Calculated properties

With DFT-r2SCAN, we obtain for the Ru-Ir-Co compound RuIrCo4 (C2/m) (remark: doubtful: it includes the strain energy of another functional's geometry) a ΔHf of 0.41 eV/atom. Calculations on Mn3Sn (Fm-3m) with OFR2 (remark: not the ground state) yield a V/N of 14.1 Å^3/atom. When Mn3Sn (P63/mmc) is measured, the volume is 15.77 Å³/atom (diffraction). Calculations on SeO (Ama2) with r²SCAN+D3(BJ) yield a V/N of 17.3 Å^3/atom. Calculations on the Sr-Ag-Bi compound Sr2AgBi (P4/mmm) (P4/mmm starting geometry (form 1)) with DFT-HSE06 yield a calculated band gap of 0.00 eV. Calculations on CdSe (P63/mmc) with r²SCAN+rVV10 yield a calculated band gap of 0.66 eV. In the lab, CdSe (P63mc) shows a band gap of 1.73 eV (bulk). With DFT-PBEsol, we obtain for Sb (Im-3m) a V/N of 25.7 Å^3/atom. In experiments on Sb (R-3m), the volume is 30.20 Å³/atom (diffraction). Calculations on Al3Ga4P6As (R3m) with DFT-r2SCAN yield an average electron effective mass of 0.38 m0. Calculations on YAg2Si2 (I4/mmm) with DFT-PBEsol (remark: without LO-TO splitting) yield an ω_max(Γ) of 488 cm⁻¹. With DFT (LDA), we obtain for Mo2As3 (molybdenum arsenide) (C2/m) (biaxially strained by -1.6% in the (001) plane) a D(E) averaged from about 0.2 eV below to about 0.2 eV above EF of 0.409 states/eV per atom. Calculations on AgCuO (silver copper oxide) (P21/m) with DFT-r2SCAN yield a ρ of 6.840 g cm⁻³, a mean nearest-neighbour (NN) spacing of 1.916 Å, a lattice parameter along the a axis of 4.774 Å, a lattice parameter b of 6.076 Å, a cell length c of 6.423 Å and a β angle of the conventional unit cell of 102.4 °. With DFT-r2SCAN, we obtain for La5SeP4 (R-3m) a D(E) averaged from about 0.2 eV below to about 0.2 eV above EF of 0.241 states/eV per atom. Calculations on InGaWO6 (indium gallium tungsten oxide) (P-31c) (uniaxial [0001] strain of -0.5%) with DFT-PBEsol yield an E(ε) − E(0) of 0.175 meV per atom and a uniaxial tensile stress (negative in compression) of -0.734 GPa. With HSE06+D3, we obtain for TeF6 (Im-3m) (at 6 GPa) a V/N of 14.5 Å^3/atom. Calculations on AuBiOS (Cmme) with MACE-MPA-0 (machine-learned potential) (remark: without LO-TO splitting) yield an ω_max(Γ) of 404 cm⁻¹. With r²SCAN+D3(BJ), we obtain for 1T-NbSe2 (P-3m1) (+2.4% uniaxial strain along [11-20], other dimensions held) a calculated band gap of 0.00 eV. Experimentally, unstrained NbSe2 (2H, P63/mmc) has a band gap of 0 eV (a metal, no gap). Calculations on Al4Bi3Sb (aluminum bismuth antimonide) (I4mm) with DFT-PBEsol yield an elastic stiffness constant C33 of 22.52 GPa, an elastic stiffness constant C44 of 19.04 GPa, a Poisson's ratio (Voigt–Reuss–Hill average) of 0.259, a longitudinal sound velocity vl (polycrystalline) of 2.741 km s⁻¹, a transverse sound velocity vt of the polycrystalline aggregate of 1.562 km s⁻¹ and a θD from elastic constants of 171.3 K.